Computed values

* BST50 in #38, ε_biax = -3% in the (001) plane: DFT (PBE) (remark: doubtful) hole mass (harmonic mean over directions) 1.361 m_e
* SnSSe, 2D sheet, ε_biax = +2% in plane: revPBE computed smallest direct gap 1.494 eV
* Al₆PAs₅ in #6: DFT-LDA hole mass (harmonic mean over directions) 0.243 m_e
* Y₂MgTe₄ in #187: DFT-LDA electron effective mass 1.02 electron masses
* CrMgK₂F₆ in #139, at p = 2.5 GPa: CHGNet 0.3.0 (machine-learned potential) volume 13.8 Å³ per atom
* VTa₂C₃ in #15: rSCAN computed band gap 0.00 eV
* 3R-lithium titanium disulfide in #166: r2SCAN meta-GGA (remark: doubtful) largest spin moment on one atom 0.753 μB
* RbCsCl₂ in #164, ε_biax = +3% in the (0001) plane: DFT (PBEsol) strain normal to the (0001) plane -1.978 %
* Al₂B₂N₃Sb in #156: DFT (PBEsol) density of states within about 0.2 eV of the Fermi level 0.201 states/eV per atom
* Co₃Ru₃WTa in #99, ε_biax = +1.5% in the (001) plane: revTPSS density of states within about 0.2 eV of the Fermi level 0.854 states/eV per atom, energy relative to the unstrained cell 6.879 meV/atom, mean in-plane stress, positive in tension 5.716 GPa
* CoBaF₄ in #36, +1% biaxial strain in (001), no Poisson relaxation: DFT-LDA magnetic moment 0.50 μB per atom
* HfLi₈O₆ in #148, ε_biax = +1.6% in the (0001) plane: AM05 (remark: doubtful: it includes the strain energy of another functional's geometry) energy relative to the unstrained cell 1.528 meV/atom
* Sn₂PbBaO₆ in #123, -1.6% [110] uniaxial strain: r2SCAN meta-GGA energy relative to the unstrained cell 2.953 meV/atom, uniaxial stress, positive in tension -4.025 GPa
* Hf₂CN in #5, ε_biax = +2.25% in the (001) plane: SCAN computed band gap 0.00 eV
* scheelite strontium tungstate in #88, +3.6% [001] uniaxial strain: DFT (PBEsol) electron effective mass 2.84 electron masses
* wurtzite gallium phosphide: GFN1-xTB (tight binding) bulk modulus 69 GPa; vs experiment: GaP (zincblende, F-43m): bulk modulus = 88.7 GPa
* Ga₃BAs₄ in #160: DFT (PBEsol) density 5.288 g/cm³, mean distance to the nearest neighbour 2.304 Å, lattice constant a 3.853 Å, lattice constant c 38.07 Å, mean distance from the Ga site to its 4 nearest neighbours 2.408 Å
* PbSi5N8 in R-3m: MACE-MPA-0 (machine-learned potential) volume 9.6 Å³ per atom
* cubic perovskite lead hafnate: r2SCAN meta-GGA (remark: doubtful: it includes the strain energy of another functional's geometry) formation energy -2.83 eV per atom
* MgGeTe3 in Pm, +2.4% biaxial strain in the (001) plane: rev-vdW-DF2 longest distance from Te to its first shell of neighbours 3.257 Å, strain normal to the (001) plane -1.956 %
* WNbS₃Te in #156: DFT-LDA density of states within about 0.2 eV of the Fermi level 0.447 states/eV per atom
* SnRbBr₂I in #123: PBE+D3(BJ) bulk modulus 20 GPa
* SnZr₃Ba₄O₁₂ in #123: vdW-DF-cx computed smallest direct gap 2.929 eV
* vacancy-ordered double perovskite cesium hexachlorostannate: TPSS (remark: doubtful) hole mass (harmonic mean over directions) 2.548 m_e
* ReMo₃S₅Se₃ in #156, uniaxial [112̄0] strain of +2.4%, laterally clamped: GFN1-xTB (tight binding) (remark: doubtful: it relaxed to a cell whose proportions differ from the given one's by over 8%) density of states within about 0.4 eV of the Fermi level 0.284 states/eV per atom, energy relative to the unstrained cell 3.900 meV/atom, uniaxial stress, positive in tension 2.834 GPa
* RuAl2 in Fddd, +2% uniaxial strain along [100]: DFT (PBEsol) volume 13.9 Å³ per atom
* Ga₂MoSc in #25, +2% biaxial strain in (001), no Poisson relaxation: DFT (PBEsol) density of states within about 0.2 eV of the Fermi level 0.716 states/eV per atom, mean Fermi velocity 3.070 10⁵ m/s, energy relative to the unstrained cell 11.52 meV/atom, mean in-plane stress, positive in tension 5.406 GPa
* AuCuPdGe in #216, at p = 5 GPa: DFT (PBE) density of states within about 0.2 eV of the Fermi level 0.299 states/eV per atom, mean Fermi velocity 9.202 10⁵ m/s
* CoMnTi₂ in #123: RPBE volume 13.4 Å³ per atom
* Pb3Zr2TiO9 in Pm, -1% biaxial strain in the (001) plane: SevenNet-0+D3(BJ) (machine-learned potential) volume 14.1 Å³ per atom
* NbVO₄ in #4: PBEsol+U hole mass (harmonic mean over directions) 2.014 m_e, largest spin moment on one atom 1.786 μB
* KAs₄O₆I in #191: SevenNet-l3i5 (machine-learned potential) volume 20.0 Å³ per atom; vs experiment: volume = 18.45 Å³/atom (diffraction)